First-principles data

crystal & space group & system & method & remark & ΔHf [eV atom⁻¹] & observed \\
\hline
monoclinic ZrSSe & Cm, #8 & 2D slab, layer number N = 1 & LDA & doubtful: it includes the strain energy of another functional's geometry & -1.51 & - \\
2H-TaS2 & P63/mmc & sheet, 1 layer & PET-OMAD-S (machine-learned potential) & doubtful: it includes the strain energy of another functional's geometry & -1.11 & - \\
orthorhombic NaAlI4 & Pnma, #62 & - & PET-OMat-S (machine-learned potential) & - & -1.04 & - \\
trigonal SrSi2 & P-3m1, #164 & - & PET-OMAD-S (machine-learned potential) & - & -0.42 & SrSi2 (I41/amd): formation enthalpy -120.9 kJ/mol (298 K, Knudsen effusion mass spectrometry and weight loss) \\
PbCl2-type CaF2 & - & - & SevenNet-0+D3(BJ) (machine-learned potential) & - & -3.95 & CaF2 (fluorite, Fm-3m): formation enthalpy -1219.6 kJ/mol, or -4.2134 eV/atom (298 K) \\
hexagonal Ba2H3NO6 & P-62m, #189 & - & MACE-MPA-0 (machine-learned potential) & - & -1.71 & - \\
trigonal TaNbC & P3m1, #156 & - & rev-vdW-DF2 & doubtful: it includes the strain energy of another functional's geometry & -0.63 & - \\
monoclinic ordered Sn1.5Si5.5C & Cm, #8 & - & PBE & - & 0.35 & - \\
Cd2Hg3ZnSe3Te3 & Cm & - & AM05 & doubtful: it includes the strain energy of another functional's geometry & -0.31 & - \\
monoclinic ordered W0.25Mo0.75Se0.25S0.25Te1.5 & Pm, #6 & - & SCAN & doubtful: it includes the strain energy of another functional's geometry & -0.34 & - \\
rhombohedral Cu3TaSeS3 & R3m, #160 & - & PBEsol & - & -0.60 & - \\
trigonal Sc2Ge2Se5 & P-3m1, #164 & 2D slab, layer number N = 1 & LDA & doubtful: it includes the strain energy of another functional's geometry & -1.04 & - \\
trigonal ordered BiSb2Te2.5Se0.5 & P3m1, #156 & - & LDA & - & -0.14 & - \\
rhombohedral TiAlO3 & R3c, #161 & - & LAK & doubtful: it includes the strain energy of another functional's geometry & -3.14 & - \\
rock-salt AgCl & Fm-3m & - & r2SCAN & doubtful: it includes the strain energy of another functional's geometry & -0.61 & formation enthalpy -0.6581 eV/atom (298.15 K) \\
zinc-blende CdS & F-43m & - & rSCAN & doubtful: it includes the strain energy of another functional's geometry & -0.79 & formation enthalpy -147.6 kJ/mol (powder, 298 K, oxide melt drop solution calorimetry) \\
cubic Na3CuI4 & P-43m, #215 & - & PBEsol & - & -1.04 & - \\
ordered GeS0.25Te0.625Se0.125 & - & 2D slab & LDA & doubtful: it includes the strain energy of another functional's geometry & -0.02 & - \\
rhombohedral Co3PtGeSi3 & R3, #146 & - & WC & doubtful: it includes the strain energy of another functional's geometry & -0.45 & - \\
ordered In0.5Ga0.5Te0.5Se0.5 & - & 2D slab & PBEsol & - & -0.36 & - \\
MgZn3O4 & Amm2 & - & r2SCAN & - & -1.95 & - \\
cubic ordered CsBr0.25Cl0.75 & Im-3m, #229 & - & PET-OMat-S (machine-learned potential) & - & -2.02 & - \\
hexagonal GaP & - & - & PBE & doubtful: it includes the strain energy of another functional's geometry & -0.39 & GaP (zincblende, F-43m): formation enthalpy -102.5 kJ/mol, or -0.5312 eV/atom (300 K) \\
cubic ordered KMg0.5Zn0.5F3 & Fm-3m, #225 & - & PBE+D3(BJ) & doubtful: it includes the strain energy of another functional's geometry & -2.98 & - \\